How well do first-principles methods describe RbMn4(PO4)3 (Pnnm)?

Volume
- calculated, r2SCAN+U: 13.42 Å³/atom
- expt.: 13.31 Å³/atom (diffraction)